monoclinic tantalum niobium vanadium nitride Ta$_{3}$Nb$_{4}$VN$_{8}$ (Cm, no. 8), (001) plane strained biaxially by -2.4% by r2SCAN meta-GGA → DOS near E$_{F}$ (about ±0.4 eV) 0.084 states/eV per atom, strain-induced change in total energy 29.88 meV/atom, average of the two in-plane principal stresses (tension taken as positive) -19.93 GPa
WMo2ReS8 (Pmm2) by r2SCAN meta-GGA (remark: doubtful: it includes the strain energy of another functional's geometry) → heat of formation -0.8 eV atom⁻¹
RuPtPdNi (Pmmm), +1.5% shear strain between [001] and [010] by PW91 (remark: doubtful) → average Fermi velocity 2.845 10⁵ m/s
orthorhombic ordered W$_{0.25}$Mo$_{0.75}$Te$_{2}$ (Pmm2, no. 25), (010) plane strained biaxially by -1.6% by rev-vdW-DF2 → calculated lowest direct bandgap 0.730 eV
cubic intermetallic CoPtAl$_{2}$ (Fm$\bar{3}$m, no. 225) by GGA-PBEsol → total magnetic moment per atom 0.3 μB/atom
trigonal HfPtSe$_{3}$Te (P3m1, no. 156), (0001) plane strained biaxially by -2% by optB88-vdW → strain-induced change in total energy 8.971 meV/atom, average of the two in-plane principal stresses (tension taken as positive) -2.750 GPa
monoclinic indium silver selenide InAg$_{7}$Se$_{4}$ (C2/m, no. 12) by r²SCAN+rVV10 → calculated E$_{g}$ 0.0 eV
B1 CaS, (001) plane strained biaxially by +1.5% by GGA-PBE → volume 24 Å^3/atom; vs experimental value: unstrained CaS (Fm-3m): volume = 23.03 Å³/atom (diffraction)
WReS4 (P-6m2), at 3 GPa by rev-vdW-DF2 → DOS near E$_{F}$ (about ±0.2 eV) 0.557 states/eV per atom, maximum atom-resolved spin moment 0.000 Bohr magnetons
layered perovskite Sr$_{2}$RuO$_{4}$ (I4/mmm, no. 139), (001) plane strained biaxially by -1.6% by GGA-PBE → volume 14 Å^3/atom; vs experimental value: unstrained Sr2RuO4 (I4/mmm): volume = 13.63 Å³/atom (295 K, diffraction)
Mg2ZnO3 (Immm) by GGA-PBE → static dielectric constant 15
rhombohedral Cs$_{2}$HfCl$_{3}$I$_{3}$ (R3m, no. 160) by GGA-PBE → volume 41 Å^3/atom